Computed values

With r2SCAN+rVV10, we obtain for (NO2)8Pd(AsF6)7F6 [P-1] a volume of 12 Å³ per atom.
Calculations on LaBiS3 (lanthanum bismuth sulfide) [Pnma] with r2SCAN+rVV10 yield a volume of 25 Å³ per atom.
Calculations on the Nb-W compound NbW7 [Im-3m] with DFT-r2SCAN yield a volume of 16 Å³ per atom.
With rev-vdW-DF2, we obtain for ScAlTe3 [Cmc21] a volume of 31 Å³ per atom.
Calculations on the Ca-Rh-Al compound Ca2Rh2Al [Immm] with DFT-r2SCAN yield a volume of 20 Å³ per atom.
Calculations on B8La9Na3O27 [P-62m] with DFT-r2SCAN yield a volume of 13 Å³ per atom. When B8La9Na3O27 (P-62m) is measured, the volume is 12.73 Å³/atom (diffraction).
Calculations on LiTi7N8 (lithium titanium nitride) [Pmmm] with DFT-r2SCAN yield a volume of 9 Å³ per atom.
Calculations on Sc2Rh5Sb (scandium rhodium antimonide) [Pbam] with DFT-r2SCAN yield a volume of 16 Å³ per atom.